First-principles data

Q: What does r²SCAN+rVV10 give for h-BN [P6₃/mmc, hexagonal]?
A: The lattice constant a is 2.502 Å, the c-axis lattice parameter is 6.461 Å, the density ρ is 2.352 g/cm3, the nearest-neighbor distance averaged over all atoms is 1.445 Å, the shortest B–X distance (X in the first shell) is 1.445 Å and the d_max from B to its first coordination shell is 1.445 Å.
When it is measured, a = 2.504, c = 6.674 Å (hexagonal, graphite-like) and the density is 2.25 g/cm³ (hexagonal, theoretical).

Q: What does r2SCAN meta-GGA give for Y6C2NO3 [C2/m] (at 2 GPa)?
A: The lattice constant a is 6.012 Å, the unit cell dimension b is 10.42 Å, the c-axis lattice parameter is 5.985 Å, the density ρ is 5.825 g/cm3, the nearest-neighbor distance averaged over all atoms is 2.436 Å and the shortest O–X distance (X in the first shell) is 2.474 Å.

Task: estimate the r2SCAN meta-GGA result for tetragonal YNbO4 [I41/a].
Answer: lattice constant a 5.198 Å, c-axis lattice parameter 10.98 Å, density ρ 5.502 g/cm3, nearest-neighbor distance averaged over all atoms 1.951 Å, shortest Y–X distance (X in the first shell) 2.339 Å and d_max from Y to its first coordination shell 2.375 Å
Measurements on it find a = 5.16, c = 10.89 Å (fergusonite-(Y), scheelite type) and a density of 5.7 g/cm³ (fergusonite, tetragonal, natural mineral).

Q: What does r2SCAN meta-GGA give for rhombohedral ordered Sn₀.₅Ge₀.₂₅Si₀.₂₅ [R3m, rhombohedral] (biaxial ε∥ = +1.5%, (0001) plane)?
A: The lattice constant a is 4.356 Å, the c-axis lattice parameter is 20.89 Å, the density ρ is 4.908 g/cm3, the nearest-neighbor distance averaged over all atoms is 2.630 Å, the shortest Si–X distance (X in the first shell) is 2.610 Å and the d_max from Si to its first coordination shell is 2.646 Å.

Q: What does r2SCAN meta-GGA give for wurtzite-kesterite Cu₂ZnSiS₄ (biaxial ε∥ = -0.75%, (001) plane)?
A: The lattice constant a is 6.066 Å, the unit cell dimension b is 6.321 Å, the c-axis lattice parameter is 9.581 Å, the density ρ is 4.072 g/cm3, the nearest-neighbor distance averaged over all atoms is 2.196 Å and the shortest Si–X distance (X in the first shell) is 2.139 Å.
As measured, Cu2ZnSiS4 (Pc) has a = 6.134 Å (synchrotron powder X-ray diffraction, on the paper's own axes). As measured, unstrained Cu2ZnSiS4 (wurtz-stannite, Pmn21) has a density of 3.968 g/cm³ (300 K, X-ray).

Task: estimate the r²SCAN+rVV10 result for orthorhombic Ni₂Te [Cmcm, orthorhombic] (biaxial ε∥ = +1.5%, (010) plane).
Answer: lattice constant a 3.654 Å, unit cell dimension b 15.54 Å, c-axis lattice parameter 3.694 Å, density ρ 7.757 g/cm3, nearest-neighbor distance averaged over all atoms 2.457 Å and shortest Te–X distance (X in the first shell) 2.457 Å

Task: estimate the r2SCAN meta-GGA result for tetragonal GaBP₂ [P-4m2, tetragonal] (at 4 GPa).
Answer: lattice constant a 3.449 Å, c-axis lattice parameter 5.098 Å, density ρ 3.902 g/cm3, nearest-neighbor distance averaged over all atoms 2.090 Å, shortest P–X distance (X in the first shell) 2.030 Å and d_max from P to its first coordination shell 2.271 Å

Q: What does r2SCAN meta-GGA give for hexagonal Sr₂NiCuSb₂ [P-6m2, hexagonal] (biaxial ε∥ = +1.2%, (0001) plane)?
A: The lattice constant a is 4.459 Å, the c-axis lattice parameter is 9.113 Å, the density ρ is 5.726 g/cm3, the nearest-neighbor distance averaged over all atoms is 2.852 Å, the shortest Cu–X distance (X in the first shell) is 2.574 Å and the d_max from Cu to its first coordination shell is 2.574 Å.

Q: What does r²SCAN+D3(BJ) give for trigonal As₂Se₃ [P-3m1, trigonal]?
A: The lattice constant a is 3.756 Å, the c-axis lattice parameter is 9.500 Å, the density ρ is 5.533 g/cm3 and the nearest-neighbor distance averaged over all atoms is 2.648 Å.
In the lab, As2Se3 (amorphous) shows a density of 4.63 g/cm³.

Q: What does r2SCAN meta-GGA give for rhombohedral KCuCl₂ [R-3m, rhombohedral] (biaxial ε∥ = -1%, (0001) plane)?
A: The lattice constant a is 4.726 Å, the c-axis lattice parameter is 21.66 Å, the density ρ is 2.063 g/cm3, the nearest-neighbor distance averaged over all atoms is 2.350 Å, the shortest Cu–X distance (X in the first shell) is 2.092 Å and the d_max from Cu to its first coordination shell is 2.092 Å.

Task: estimate the r²SCAN+D3(BJ) result for monoclinic CoAsO₄ [C2/m, monoclinic] (at 2 GPa).
Answer: lattice constant a 9.930 Å, unit cell dimension b 2.817 Å, c-axis lattice parameter 4.828 Å, density ρ 5.538 g/cm3, nearest-neighbor distance averaged over all atoms 1.846 Å and shortest Co–X distance (X in the first shell) 1.890 Å

Task: estimate the r2SCAN meta-GGA result for rhombohedral InGa₂BP₄ [R3m, rhombohedral].
Answer: lattice constant a 3.781 Å, c-axis lattice parameter 37.61 Å, density ρ 4.161 g/cm3 and nearest-neighbor distance averaged over all atoms 2.243 Å

Q: What does r2SCAN meta-GGA give for cubic MgScCu₂ [Fm-3m, cubic]?
A: The lattice constant a is 6.351 Å, the density ρ is 5.090 g/cm3 and the nearest-neighbor distance averaged over all atoms is 2.750 Å.

Task: estimate the DFT (PBEsol) result for B19′ NiTi (-2% axial strain in the [100] direction).
Answer: lattice constant a 2.827 Å, unit cell dimension b 4.006 Å, c-axis lattice parameter 4.888 Å, density ρ 6.707 g/cm3, nearest-neighbor distance averaged over all atoms 2.509 Å and shortest Ni–X distance (X in the first shell) 2.509 Å
Experiment gives NiTi (P21/m) a = 2.898, b = 4.108, c = 4.646 Å (on the paper's own axes). Experiment gives unstrained NiTi (low-temperature phase, P21/m) a density of 6.45 g/cm³ (Nitinol, near-equiatomic).

Task: estimate the r2SCAN meta-GGA result for orthorhombic Ti₂AgAl₃ [Cmmm, orthorhombic].
Answer: lattice constant a 3.954 Å, unit cell dimension b 12.41 Å, c-axis lattice parameter 3.922 Å, density ρ 4.910 g/cm3, nearest-neighbor distance averaged over all atoms 2.785 Å and shortest Ag–X distance (X in the first shell) 2.784 Å

Task: estimate the DFT (PBEsol) result for tetragonal ordered Sc₀.₅Al₀.₅N [I4₁/amd, tetragonal] (at 4 GPa).
Answer: lattice constant a 4.327 Å, c-axis lattice parameter 8.319 Å, density ρ 4.263 g/cm3, nearest-neighbor distance averaged over all atoms 2.028 Å, shortest Al–X distance (X in the first shell) 1.982 Å and d_max from Al to its first coordination shell 2.165 Å

Q: What does r2SCAN meta-GGA give for tetragonal ordered Sc₀.₂₅In₀.₂₅Al₀.₅N [P-4m2, tetragonal] (biaxial ε∥ = +2.4%, (001) plane)?
A: The lattice constant a is 3.360 Å, the c-axis lattice parameter is 9.061 Å, the density ρ is 4.379 g/cm3, the nearest-neighbor distance averaged over all atoms is 1.983 Å, the shortest In–X distance (X in the first shell) is 2.152 Å and the d_max from In to its first coordination shell is 2.152 Å.

Task: estimate the r2SCAN meta-GGA result for Ba4Ta2O9 [P63/m].
Answer: lattice constant a 6.095 Å, c-axis lattice parameter 16.53 Å, density ρ 6.590 g/cm3 and nearest-neighbor distance averaged over all atoms 2.153 Å
In experiments on it, a = 6.189, c = 16.128 Å (diffraction).

Q: What does r2SCAN meta-GGA give for TaTiNb4Si4 [P4/m] (+0.5% biaxial strain in the (001) plane)?
A: The lattice constant a is 6.719 Å, the c-axis lattice parameter is 3.487 Å, the density ρ is 7.517 g/cm3, the nearest-neighbor distance averaged over all atoms is 2.530 Å, the shortest Si–X distance (X in the first shell) is 2.418 Å and the d_max from Si to its first coordination shell is 2.689 Å.

Task: estimate the r²SCAN+D3(BJ) result for Hf2SnS3Se3 [P3m1] (+1.5% biaxial strain in the (0001) plane).
Answer: lattice constant a 3.757 Å, c-axis lattice parameter 18.02 Å, density ρ 6.099 g/cm3, nearest-neighbor distance averaged over all atoms 2.621 Å, shortest S–X distance (X in the first shell) 2.556 Å and d_max from S to its first coordination shell 2.597 Å

Task: estimate the r2SCAN meta-GGA result for rhombohedral ordered CdSe₀.₅Te₀.₅ [R3m, rhombohedral] (+1% axial strain in the [0001] direction).
Answer: lattice constant a 4.476 Å, c-axis lattice parameter 22.22 Å, density ρ 5.574 g/cm3, nearest-neighbor distance averaged over all atoms 2.709 Å, shortest Se–X distance (X in the first shell) 2.663 Å and d_max from Se to its first coordination shell 2.710 Å

Q: What does DFT (PBEsol) give for monoclinic Li₃TaO₄ [C2/m, monoclinic]?
A: The lattice constant a is 9.800 Å, the unit cell dimension b is 3.034 Å, the c-axis lattice parameter is 5.112 Å, the density ρ is 5.944 g/cm3, the nearest-neighbor distance averaged over all atoms is 1.989 Å and the ∠(a, c) of the conventional cell is 102.3 deg.

Q: What does HSE06 hybrid DFT give for monoclinic Fr₂Na₃Cl₅ [C2/m, monoclinic]?
A: The lattice constant a is 15.49 Å, the unit cell dimension b is 4.523 Å, the c-axis lattice parameter is 11.02 Å, the density ρ is 3.618 g/cm3, the nearest-neighbor distance averaged over all atoms is 2.926 Å and the ∠(a, c) of the conventional cell is 124.6 deg.

Q: What does r2SCAN meta-GGA give for orthorhombic CsCuCdSe₂ [Cmme, orthorhombic]?
A: The lattice constant a is 6.685 Å, the unit cell dimension b is 14.69 Å, the c-axis lattice parameter is 6.118 Å, the density ρ is 5.161 g/cm3 and the nearest-neighbor distance averaged over all atoms is 2.634 Å.